Simulation summary

compound, symmetry, system, functional, result, experiment
fcc Fe, Fm-3m, -, PBE, atomic volume 10.5 Å³/atom, volume 11.58 Å³/atom (diffraction)
gold, "Im-3m, no. 229", "(110) face, film 9.3 angstroms in thickness", PBE, density of states within about 0.2 eV of the Fermi energy 0.325 states/eV per atom, -